{"compound": "AlCCr₂ MAX phase", "space_group": "P6₃/mmc", "lab value": "longitudinal speed of sound 7.215 km/s (polycrystal, ultrasonic speeds of sound), transverse speed of sound 4770 m/s (211 MAX phase), Debye temperature 673 K (polycrystal, calorimetric, low-temperature heat capacity)", "method": "rev-vdW-DF2", "longitudinal wave velocity v_l [km/s]": 8.17, "shear sound velocity [km/s]": 4.99, "Debye characteristic temperature [K]": 738}
{"compound": "Cs₂O₁₂TeW₃", "space_group": "P6₃", "method": "BLYP", "clamped-ion dielectric permittivity ε(∞)": 4.11}
{"compound": "tetragonal AuCsI₃ perovskite", "space_group": "I4/mmm", "system": "r2SCAN+rVV10 optimized structure", "lab value": "band gap 1.31 eV", "method": "HISS", "computed E_g [eV]": 0.90}
{"compound": "B₄Tb", "space_group": "P4/mbm", "lab value": "volume 10.25 Å³/atom (diffraction)", "method": "PBE", "atomic volume [Å3/atom]": 10.2}